DFT results

Al4Sb3As (Pm-3m) | DFT-HSE06 | bulk modulus 73 GPa
Ca2Zn2SiAl (P-6m2) | DFT-HSE06 (remark: doubtful: it relaxed to a cell whose proportions differ from the given one's by over 8%) | formation energy -0.3 eV per atom
V2CSn MAX phase | DFT-r2SCAN (remark: without LO-TO splitting) | highest zone-center phonon 674 cm⁻¹
tetragonal Cu2 Ge1 Te4 Zn1 (I-4), under biaxial strain of +1% in the (110) plane, other dimensions fixed | DFT-HSE06 | calculated band gap 0.7 eV
hexagonal Ca1 I6 Sr2 (P-62m) | AK13 (remark: doubtful) | hole mass (harmonic mean over directions) 4.212 m_e
thortveitite-type Sc2Ge2O7 | G0W0+BSE | binding energy of the lowest direct exciton 0.896 eV | energy of the lowest bright exciton 5.755 eV | refractive index at 589 nm with excitons 1.966; vs measured: refractive index = 1.847
Rb2AgTlI4 (P2/m) | DFT-PBEsol (remark: without LO-TO splitting) | highest zone-center phonon 103 cm⁻¹
CaAgIn2 (R3m) | DFT-HSE06 | formation energy -0.3 eV per atom
tetragonal Pd5 Sb1 Sc1 (P4/mmm) | DFT-PBEsol (remark: without LO-TO splitting) | highest zone-center phonon 238 cm⁻¹
orthorhombic Al2 P1 Sb1 (Pmc2_1), P = 6 GPa | DFT-PBEsol (remark: without LO-TO splitting) | highest zone-center phonon 469 cm⁻¹
monoclinic Ti1 V10 Zr1 (C2/m) | DFT-r2SCAN | density of states within about 0.4 eV of the Fermi level 1.573 states/eV per atom | highest zone-centre vibration of the computed cell 269.5 cm⁻¹
hexagonal Cd1 Cs2 P2 Zn1 (P-6m2) | PET-OMat-S (machine-learned potential) | shear modulus (Hill average) 17.05 GPa | Young's modulus (Hill average) 42.69 GPa | elastic constant C11 70.77 GPa | elastic constant C12 24.85 GPa | elastic constant C13 9.73 GPa | elastic constant C33 42.07 GPa
rhombohedral Cl6 Pd1 Pt1 (R-3) | PET-MAD-S 1.6 (machine-learned potential) (remark: without LO-TO splitting) | highest zone-center phonon 318 cm⁻¹
monoclinic Cd1 In3 Sr2 (Cm) | DFT-PBEsol | longitudinal speed of sound in a polycrystal 3.501 km/s | transverse speed of sound in a polycrystal 2.063 km/s | elastic Debye temperature 223.0 K
monoclinic H2 S3 Se1 Y2 (Pm), uniaxial strain ∥ [010]: +1.5% | r2SCAN+D3(BJ) | longest distance from Se to its first shell of neighbours 2.895 Å | mean transverse strain -0.273 %
rock-salt AlN, P = 5 GPa | GLLB-SC | calculated smallest direct gap 8.288 eV; vs measured: AlN (F-43m): smallest direct gap = 5.93 eV (film, spectroscopic ellipsometry)
PtNiGeSi (Pmm2), at 2.5 GPa | DFT-HSE06 | calculated band gap 0.0 eV
orthorhombic Ca3 Se1 Te2 (Immm) | PET-MAD-S 1.6 (machine-learned potential) | shear modulus (Hill average) 28.41 GPa | Young's modulus (Hill average) 69.76 GPa | Poisson's ratio (Hill average) 0.228 | longitudinal speed of sound in a polycrystal 4.413 km/s | transverse speed of sound in a polycrystal 2.620 km/s | elastic Debye temperature 276.8 K
tetragonal Al2 As1 In2 P3 (P-4m2), uniaxial ε_[110] = +3%, ε⊥ = 0 | DFT-PBEsol (remark: without LO-TO splitting) | highest zone-center phonon 397 cm⁻¹
orthorhombic Cu2 O3 Sr1 (Cmmm) | DFT-r2SCAN | lowest optical phonon at the zone centre (negative if imaginary) 120.8 cm⁻¹
Sr3VPO8 (R3m) | DFT-r2SCAN | volume 13 Å³ per atom
orthorhombic Al1 Cu1 W1 (Fmmm) | DFT-r2SCAN | density of states within about 0.2 eV of the Fermi level 0.402 states/eV per atom | Drude plasma energy (mean over directions) 4.152 eV | resistivity times mean free path, ρλ (mean over directions) 14.64 10⁻¹⁶ Ω m²
cubic Bi1 Ru1 Ta1 (F-43m) | DFT-r2SCAN | volume 21 Å³ per atom
Lu2Si2O7 (C2/m), at 8 GPa | DFT-r2SCAN | lattice constant a 6.699 Å | lattice constant b 8.604 Å | lattice constant c 4.651 Å | density 6.548 g/cm³ | mean distance to the nearest neighbour 1.712 Å | shortest distance from O to its first shell of neighbours 1.605 Å; vs measured: Lu2Si2O7 (C2/m): a = 6.762, b = 8.835, c = 4.711 Å (293 K, X-ray diffraction, on the paper's own axes); Lu2Si2O7 (type C (monoclinic), C2/m) at ambient pressure: density = 6.02 g/cm³ (powder, 293 K, pycnometer)
tetragonal Ag2 S4 Si1 Zn1 (I-4) | DFT-r2SCAN | electron effective mass 0.22 electron masses
hexagonal Ag2 Ni3 Y1 (P6/mmm) | DFT-HSE06 | density of states within about 0.2 eV of the Fermi level 0.431 states/eV per atom
BaPbSe2 (R-3m) | GLLB-SC | calculated smallest direct gap 2.980 eV
Pd2AgGa (P4/mmm) | DFT-PBEsol | density of states within about 0.2 eV of the Fermi level 0.293 states/eV per atom | mean Fermi velocity 8.617 10⁵ m/s | shear modulus (Hill average) 51.61 GPa | Young's modulus (Hill average) 139.6 GPa | elastic constant C11 224.8 GPa | elastic constant C12 112.5 GPa
Hf4GeSi (I422) | DFT-PBEsol (remark: without LO-TO splitting) | highest zone-center phonon 329 cm⁻¹
trigonal C4 Ge2 Nb1 Si5 (P3m1) | DFT-r2SCAN | calculated band gap 0.0 eV
monoclinic Ca1 Hg4 Sr1 (Cm) | r2SCAN-L | density of states within about 0.4 eV of the Fermi level 0.555 states/eV per atom
NaBeAs (P63/mmc) | PET-MAD-S 1.6 (machine-learned potential) | formation energy -0.5 eV per atom